PET-OMat-S (machine-learned potential) predicts that orthorhombic NbO4V (space group Pbcn, no. 60) (remark: without LO-TO splitting) has a highest zone-center phonon of 767 cm⁻¹.

r2SCAN predicts that orthorhombic Co2MnNi5 (space group Fmm2, no. 42) has a magnetic moment of 1.37 μB per atom.

r2SCAN gives the (11-20) surface plane of rhombohedral Ag2Al2Cu (space group R3m, no. 160) (film 8.6 angstroms in thickness) a density of states within about 0.2 eV of the Fermi level of 0.330 states/eV per atom.

PBEsol predicts that a (10-10)-oriented film of Hf2InNi4Zn (approximately 7 Å thick, with Co on the outermost Ni sites) has a mean distance to the nearest neighbour of 2.387 Å, a height between the outermost atoms of 5.745 Å and a distance from a replaced site to the nearest atom of the rest of the film of 2.330 Å.

r2SCAN+D3(BJ) gives monoclinic HfS3SeSn (space group Pm, no. 6) a volume of 23.6 Å³ per atom.

HSE06 predicts that nickel replacing manganese (NiMn) in cubic MnMo2Ti (space group F-43m, no. 216) (substituted fraction x = 1/8) has a density of states within about 0.4 eV of the Fermi level of 0.590 states/eV per atom.

r2SCAN predicts that the (010) surface of BeHgS2 (space group Pmn21) (22.9 Å film) has an ionization energy of 5.66 eV.

SevenNet-0 (machine-learned potential) gives the (10-10) surface of RuCo3 (space group P-3m1) (11.1 Å film) a surface energy of 2.23 J/m².

HSE06 predicts that the (010) surface plane of orthorhombic O2Pb (space group Pnnm, no. 58) (film 12.5 angstroms in thickness) has a calculated smallest direct gap of 1.178 eV.

PET-MAD-S 1.6 (machine-learned potential) gives orthorhombic Al2Ti (space group Pmmn, no. 59) a volume of 16.3 Å³ per atom. When Al2Ti (Cmmm) is measured, the volume is 16.09 Å³/atom (diffraction).

PBEsol gives the (11-20) surface of Pt3Cu (space group R-3m) (4.1 Å film) a density of states within about 0.2 eV of the Fermi level of 2.048 states/eV per atom.

PBEsol predicts that the (100) surface plane of tetragonal AuMnZn2 (space group I-4m2, no. 119) (film 6.0 angstroms in thickness) (remark: doubtful) has a spin polarisation near the Fermi level of -22.91 %.

LDA gives Co2Ge (space group P4/nmm) a calculated band gap of 0.00 eV. Experiment gives Co2Ge (hexagonal, P63/mmc) a band gap of 0 eV (metallic, no gap).

PBEsol predicts that the (110) surface plane of tetragonal CrMo3Nb4 (space group P4/mmm, no. 123) (film 6.7 angstroms in thickness) has a calculated band gap of 0.00 eV.

MS-B86bl gives tetragonal AgCa2Cd (space group P4/mmm, no. 123) (remark: doubtful: it includes the strain energy of another functional's geometry) an energy of mixing from CaAg and CaCd in the Pm-3m structure of 15.67 meV/atom.

r2SCAN predicts that tin replacing sulfur (SnS) (site 1 of 3) in orthorhombic AgCu2PS4 (space group Pmn2_1, no. 31) (substituted fraction x = 1/16) has a lattice constant a of 7.575 Å, a lattice constant b of 6.413 Å, a lattice constant c of 6.249 Å, a mean distance from the doped site to its 4 nearest neighbours of 2.611 Å and a change in volume per atom of 2.749 %.

r2SCAN+SOC predicts that a neutral Bi vacancy (next to 3 Al and 1 Ga) in GaAlBi2 (space group R3m) (28-atom cell) has a density of states within about 0.4 eV of the Fermi level of 0.299 states/eV per atom.

PBEsol gives tetragonal AlBaGa (space group P4/nmm, no. 129) a bulk modulus of 29 GPa.

PBEsol predicts that zinc replacing cadmium (ZnCd) in orthorhombic CdCl3K (space group Imma, no. 74) (substituted fraction x = 1/6) has a lattice constant a of 7.199 Å, a lattice constant b of 10.09 Å, a lattice constant c of 7.225 Å, a mean distance from the doped site to its 6 nearest neighbours of 2.677 Å and a change in volume per atom of -0.346 %.

PET-OMat-S+D3(BJ) (machine-learned potential) gives HfSn2S2Se4 (space group C2/m) a formation energy of -0.71 eV per atom.

HSE06 predicts that the (0001) surface plane of hexagonal Mg3Sc3Y (space group P6_3/m, no. 176) (film 13.1 angstroms in thickness) has a calculated band gap of 0.00 eV.

MACE-MPA-0 (machine-learned potential) gives monoclinic Ga4Nb3O16Ta (space group C2, no. 5) a formation energy of -2.46 eV per atom.

LDA predicts that a neutral missing nitrogen atom (VN) (site 1 of 3) in monoclinic N5Ti6 (space group C2/m, no. 12) (33-atom supercell) has a density of states within about 0.4 eV of the Fermi level of 0.432 states/eV per atom.

r2SCAN+rVV10 predicts that a neutral F interstitial in RaFeTeO6 (space group P312) (27-atom cell, from the pure elements) (remark: doubtful: the reference from which the result counts may be unsound) has a formation energy of -2.08 eV.

PBEsol gives the (11-20) surface plane of rhombohedral IrSrZn2 (space group R-3m, no. 166) (film 8.6 angstroms in thickness) a surface energy of 1.12 J/m².

MACE-MPA-0 (machine-learned potential) predicts that the (010) surface plane of double perovskite BiLuO6Sr2 (film 11.9 angstroms in thickness) has a surface energy of 1.02 J/m².

PBEsol predicts that monoclinic Ba2FN2 (space group C2/c, no. 15) has a volume of 19.1 Å³ per atom.

MACE-MPA-0 (machine-learned potential) gives a neutral C vacancy (next to 4 Ti and 2 V) in TiVC (space group I-4m2) (30-atom cell, from the pure elements) a formation energy of 2.33 eV.

TM gives the (100) surface plane of tetragonal PdSc2Si2 (space group P4/mbm, no. 127) (film 6.3 angstroms in thickness) (remark: doubtful: it includes the strain energy of another functional's geometry) a surface energy of 1.99 J/m².

PBEsol predicts that a neutral arsenic antisite on the iron site (AsFe) in tetragonal As2FeRhSr (space group I-4m2, no. 119) (25-site supercell, all Δμ = 0 relative to the elemental phases) has a formation energy of 1.38 eV.

PBEsol gives rhombohedral BiMg2O6Rh (space group R3, no. 146) a density of states within about 0.4 eV of the Fermi level of 0.360 states/eV per atom.

HISS predicts that the (100) surface plane of monoclinic S5TeZn6 (space group C2, no. 5) (film 11.6 angstroms in thickness) (remark: doubtful: it includes the strain energy of another functional's geometry) has a surface energy of 0.50 J/m².